Compound	Space group	System	Theory	Computed E$_{gap}$ [eV]	measured
Na2TaBiO6	R3	-0.8% biaxial strain in the (10-10) plane	HSE	2.8	-
Ni$_2$ZnCa$_2$	#71	+0.8% (100) biaxial strain	HSE	0.0	-
rock-salt InSe	Fm-3m	-	OFR2	0.0	InSe (R3m): band gap 1.35 eV (at an unstated temperature, from exciton peaks in transmission)
MoTiC$_2$	#160	-	r²SCAN	0.0	-